First-principles data

When Pb2HfTiO6 (R3m) is calculated with PBE+U, the harmonic average of the effective mass of holes over crystal directions is 0.701 m₀ and the energy difference ΔE with respect to the P4/mmm phase is -27.27 meV atom⁻¹.
When trigonal CoNiTe$_2$ (P$\bar{3}$m1, trigonal) (ε_[0001] = +1%, uniaxial) is calculated with PBE, the softest optical mode frequency at q = 0 (negative if unstable) is 91.44 cm⁻¹.
When vacancy-ordered double perovskite Cs$_2$SnBr$_6$ is calculated with SCAN, the average volume per atom is 36.2 Å³ per atom.
When tetragonal ScCu$_2$PS$_2$ (I4/mmm, tetragonal) (ε_[100] = -1%, uniaxial) is calculated with PET-OMAD-S (machine-learned potential), the average volume per atom is 17.7 Å³ per atom.
We ran PBEsol on tetragonal InAl$_2$As$_3$ (I$\bar{4}$m2, tetragonal) and found that its D$_{calc}$ is 4.436 g/cc, its mean nearest-neighbour (NN) spacing is 2.493 Å, its lattice parameter a is 4.113 Å, its unit cell dimension c is 17.42 Å and its average As-site bond length (4 nearest neighbors) is 2.519 Å.
When monoclinic InAlSb$_2$ (Cm, monoclinic) (with the lattice vectors of InGaSb$_2$) is calculated with PBE, the mean nearest-neighbour (NN) spacing is 2.861 Å and the average Al-site bond length (5 nearest neighbors) is 2.902 Å.
When InGaAl4P6 (C222) (-0.75% uniaxial strain along [010]) is calculated with PBEsol, the maximum first-shell In–neighbour separation r$_{max}$ is 2.513 Å and the strain averaged over the two transverse directions is 0.255 %.
We ran r²SCAN+rVV10+SOC on orthorhombic Ga$_2$AlN$_3$ (Imm2, orthorhombic) (ε_[010] = -1%, uniaxial) and found that its computed min. direct gap is 2.982 eV. As measured, Ga2AlN3 (alloy, P63mc) has a band gap of 4.09 eV (film, photoluminescence peak).